Formula & Symmetry & Case & Method & Remark & Result & measured \\
\hline
FeSi-type OsSi & P213 & - & r²SCAN & - & atomic volume 14 Å³/atom & volume = 13.22 Å³/atom (diffraction) \\
MoWS$_3$Se & - & atomically thin sheet, uniaxial strain ε$_{yy}$ = +0.8%, y in-plane and ⊥ shortest lattice vector & PBE0@PBE & doubtful & ionization energy 6.5 eV & - \\
hafnium(IV) nitride (Hf$_3$N$_4$) & I$\bar{4}$3d & - & LDA & - & calculated smallest direct gap 1.859 eV & Hf3N4 (cubic (c-Hf3N4), I-43d): band gap = 1.8 eV \\
MoWSe$_4$ & P$\bar{6}$m2 & ε_[0001] = -2.25%, uniaxial & CHGNet 0.3.0+D3(BJ) (machine-learned potential) & - & lowest q = 0 optical phonon frequency ν$_{opt}$ (minus sign if imaginary) 17.90 cm^-1 & - \\
ferric chloride (FeCl$_3$) & Pm$\bar{3}$m & - & SCAN & - & net magnetization 0.0 μ_B/atom & - \\
NbInS$_4$ & Cmmm & under an applied pressure of 4 GPa & CHGNet 0.3.0 (machine-learned potential) & - & atomic volume 22 Å³/atom & - \\
Pd$_5$VBr$_2$ & - & atomically thin sheet & PBEsol & - & net magnetization 0.1 μ_B/atom & - \\
α-PbO & P4/nmm & - & r2SCAN+rVV10 & - & C11 74.68 GPa; C12 74.81 GPa; C13 19.11 GPa; C33 23.69 GPa; C44 21.63 GPa & - \\
CdZnO2 & P3m1 & -1% biaxial strain in the (0001) plane & PBEsol & - & perpendicular strain ε$_⊥$ along the (0001) normal 0.999 % & - \\
Al$_2$GaPAs$_2$ & Cm & - & PBE0@PBE & - & calculated smallest direct gap 2.914 eV & - \\
SnSiGe$_2$ & P3m1 & ε_[11$\bar{2}$0] = -3%, uniaxial & LDA & - & density of electronic states g(E) within roughly 0.2 eV on either side of the Fermi level 0.080 states/eV per atom; E$_{strain}$ 7.635 meV per atom; uniaxial stress (tension positive) -3.327 GPa & - \\
SnSb$_2$Te$_4$ & - & atomically thin sheet, under an in-plane biaxial strain of +1.5% & revPBE+D3 & - & calculated band gap 0.6 eV & - \\
cubic perovskite SrNbO3 & Pm-3m & -2.25% biaxial strain in the (001) plane & PBEsol & - & density of electronic states g(E) within roughly 0.2 eV on either side of the Fermi level 0.226 states/eV per atom; E$_{strain}$ 18.00 meV per atom; mean in-plane stress (negative in compression) -10.49 GPa & - \\
tetragonal bismuth oxybromide & P4/nmm & ε_[100] = +0.75%, uniaxial & r2SCAN+D4 & - & average electron effective mass 0.36 m₀ & - \\
rock-salt tin arsenide & - & strained +3.6% in shear between [110] and [001] & r²SCAN & doubtful: the k-mesh, or the interpolation on it, may be too coarse & E$_{strain}$ 3.341 meV per atom; shear stress 1.269 GPa & - \\
scandium tantalate (ScTaO$_4$) & P$\bar{4}$m2 & lattice fixed to that of YTaO$_4$ & PBEsol & doubtful & average electron effective mass 0.66 m₀ & - \\
YRbS$_2$ & R$\bar{3}$m & +2% isotropic strain within the (11$\bar{2}$0) plane & PBEsol & - & calculated smallest direct gap 2.767 eV & - \\
InGa$_4$P$_2$Bi$_3$ & R3m & - & PET-MAD-S 1.6 (machine-learned potential) & - & C44 26.62 GPa & - \\
FeSc$_3$BC$_3$ & Cm & - & PBE & - & average nearest-neighbor distance at the 4-coordinate Fe site 2.125 Å & - \\
VBiC$_2$ & P6$_3$mc & - & r2SCAN+D3(BJ) & - & atomic volume 17 Å³/atom & - \\
MnAuSb & I$\bar{4}$m2 & - & PET-OMat-S (machine-learned potential) & - & incompressibility 76 GPa & - \\
cubic rubidium cadmium chloride & Pm$\bar{3}$m & - & PET-OMAD-S (machine-learned potential) & - & atomic volume 28 Å³/atom & RbCdCl3 (Pnma): volume = 26.90 Å³/atom (diffraction) \\
Ti$_4$CN$_3$ & R$\bar{3}$m & -1.5% isotropic strain within the (0001) plane & GFN1-xTB (tight binding) & - & E$_{strain}$ 5.424 meV per atom; mean in-plane stress (negative in compression) -6.698 GPa & - \\
TiZrHf$_2$O$_8$ & Cm & - & PBE & - & directionally averaged hole effective mass (harmonic mean) 3.159 m₀ & - \\
cobalt (Co) & Im$\bar{3}$m & - & PBEsol & - & atomic volume 11 Å³/atom & Co (Fm-3m): volume = 11.13 Å³/atom (291 K, diffraction) \\
TaAlC$_2$ & P4/mmm & - & PBEsol & - & ρ 9.294 g/cc; mean nearest-neighbour distance 2.176 Å; unit cell dimension a 3.078 Å; lattice parameter c 4.375 Å; average nearest-neighbor distance at the 6-coordinate Al site 2.180 Å & - \\
hafnium silicate (HfSiO$_4$) & Cmmm & strained +3% in shear between [010] and [100] & GW (G0W0@PBE) & - & calculated band gap 3.9 eV & unstrained HfSiO4 (amorphous): band gap = 6.0 eV \\
La2YLuO6 & P3m1 & +1% uniaxial strain along [0001] & AM05 & - & average electron effective mass 1.05 m₀ & - \\
chalcopyrite copper indium telluride & - & - & MACE-MPA-0 (machine-learned potential) & - & atomic volume 31 Å³/atom & volume = 29.33 Å³/atom (diffraction) \\
BC$_2$N & P222$_1$ & -0.8% isotropic strain within the (010) plane & PBE & - & E$_{strain}$ 2.304 meV per atom; mean in-plane stress (negative in compression) -7.834 GPa & - \\
hafnium trisulfide (HfS$_3$) & P2$_1$/m & ε_[001] = -3%, uniaxial & LDA & - & calculated band gap 1.0 eV & unstrained HfS3 (ZrSe3 type, P21/m): optical gap = 2.8 eV (optical absorption) \\
Cd$_4$Se$_2$STe & Pmm2 & ε_[100] = +3%, uniaxial & r²SCAN & - & unit cell dimension a 4.503 Å; b-axis length 8.776 Å; lattice parameter c 5.998 Å; ρ 5.375 g/cc; mean nearest-neighbour distance 2.634 Å; shortest bond length from Se to its first coordination sphere 2.663 Å & - \\